Q: What does hybrid DFT (HSE06) give for baddeleyite titania (+3% shear strain between [100] and [010])?
A: The theoretical direct gap E$_g$,dir is 3.936 eV.
Experiment gives unstrained TiO2 (anatase, I41/amd) a smallest direct gap of 3.98 eV (experiment quoted from earlier work).

Task: estimate the hybrid DFT (HSE06) result for AlGa$_2$InAs$_4$ [P3m1, No. 156].
Answer: theoretical band gap 1.04 eV

Q: What does rSCAN give for RhSrAs [P6$_3$/mmc, No. 194]?
A: The theoretical band gap is 0.00 eV.

Task: estimate the hybrid DFT (HSE06) result for MnAl [P4/mmm] (at 15 GPa) (remark: doubtful: the cells may differ in a second way, such as a distortion that only some of them made, so their differences needn't come from the stated change; without LO-TO splitting).
Answer: highest phonon wavenumber at q = 0 (without LO–TO splitting) 348 cm⁻¹